First-principles data

[r2SCAN+rVV10] Ce2 K3 S6 Y1 (#12): V/N = 27.1 A^3/atom
[r2SCAN] Ba2 O6 Sc1 Sn1 (#225): unscreened Drude ħω_p = 1.71 eV, lowest plasmon excitation energy = 1.11 eV, energy width of the transparent range above the plasmon = 4.69 eV, opaque-surface solar absorptance α_sol = 82 %, luminous transmittance of a 10 nm thick film = 98 %, absorptive part ε2 of the interband dielectric function averaged from 800 to 2500 nm = 0.99
[r2SCAN] Co4 Hf1 Y1 (#216): saturation magnetization = 0.51 T, P(EF) = -28 %
[r2SCAN] FeAlGe (P42/mmc): K0 = 104 GPa
[r2SCAN] Y4Sc3S8 (C2/m): 4d-projected electron count per Y site in the occupied bands = 2.1, 3d-projected electron count per Sc site in the occupied bands = 1.8, centre of gravity of the occupied Sc 3d states with respect to the Fermi energy = -3.41 eV, 3p-projected electron count per S site in the occupied bands = 4.7, centre of gravity of the occupied S 3p states with respect to the Fermi energy = -5.04 eV
[HSE06] Ba4YCuW2O12 (P4/mmm): calculated bandgap energy = 1.40 eV
[r2SCAN] Ag1 Ca1 Sr2 (#62): modulus of rigidity = 8.7 GPa, elastic modulus = 22.7 GPa, Poisson ratio (ν) = 0.30, density ρ = 3.33 g/cm^3, hydrostatic bulk modulus = 19.1 GPa, elastic anisotropy (universal index) = 0.65
[r2SCAN+rVV10] AuBr3 (P21/c): V/N = 29.7 A^3/atom [measured: volume 30.66 Å³/atom (diffraction)]
[r2SCAN shifted to the HSE06 gap] K2 O14 Pu3 Te2 (#2): calculated absorption onset relative to the band gap = 0.02 eV, optical absorption edge at 10 μm⁻¹ (direct transitions only) = 2.73 eV, direct optical absorption coefficient α at λ = 589 nm = 0.00 per μm, η_max of an ideal 0.5 μm thick solar cell (direct transitions only) = 8.5 %
[r2SCAN] Pd4 Sb1 (#65): resistivity × MFP, worst axis = 13.1 ×10⁻¹⁶ Ω m²
[r2SCAN] Ir2 Rh1 Sr2 (#71): 4d-projected electron count per Rh site in the occupied bands = 8.5, centre of gravity of the occupied Rh 4d states with respect to the Fermi energy = -2.14 eV, 5d-projected electron count per Ir site in the occupied bands = 8.2, centre of gravity of the occupied Ir 5d states with respect to the Fermi energy = -2.84 eV
[r2SCAN] Pb1 Se8 V4 (#12): magnetic moment per atom = 0.46 μ_B/atom